[r2SCAN] Pt2In3 [P-3m1], (11-20) surface: work function φ = 4.57 eV
[HSE06] Mg3NiO4 [Pm-3m]: calculated minimum direct energy gap = 5.49 eV, density ρ = 4.42 g/cm^3, decomposition energy (negative if stable) = -5 meV/atom
[r2SCAN] Zr3C2Bi [P63/mmc]: bulk modulus B_0 = 148 GPa
[PBEsol+DMFT at 600 K with a fixed double counting, paramagnetic] ZrNi2Al5 [I4/mmm]: DMFT spectral gap in the paramagnetic state = 0.0 eV, effective mass enhancement from dynamical mean-field theory = 1.10, Sommerfeld coefficient γ per formula unit from DMFT = 6.2 mJ/(mol K²), largest unscreened (instantaneous) local moment along one axis within DMFT = 0.93 μB, DMFT long-time local moment along one axis in the paramagnetic state, maximum over sites = 0.03 μB
[r2SCAN] Zr6C3O2 [C2/m]: bulk modulus B_0 = 192 GPa
[r²SCAN+rVV10] Cu2SiSe3 [Cc], (13-3) surface (remark: may be polar): specific surface energy = 0.52 J m⁻²
[r2SCAN] Ti3SbN [Cmcm]: density ρ = 6.25 g/cm^3, decomposition energy (negative if stable) = 13 meV/atom, cohesive energy = 5.39 eV per atom, density of states at the Fermi level = 0.76 per eV per atom
[r2SCAN] La2Ni2Ge [Immm], (011) surface, no spin: work function φ = 2.26 eV
[r²SCAN+rVV10] kaolinite Al2Si2O5(OH)4 (remark: without LO-TO splitting): top zone-centre optical mode = 3814 1/cm; vs experiment: highest zone-centre phonon = 3684 cm⁻¹ (powder, Raman)
[HSE06] LiSiBO4 [I-4]: calculated minimum direct energy gap = 9.10 eV
[PBEsol+DMFT at 600 K with a fixed double counting] V4AlC3 MAX phase [P63/mmc]: magnetic-ion character at the poorer band edge in DMFT, set to 0 if gapless or if a wide band determines the gap = 0.00 %
[PBEsol] MgCr2O4 [Fd-3m]: net spin moment = 0.00 μB per atom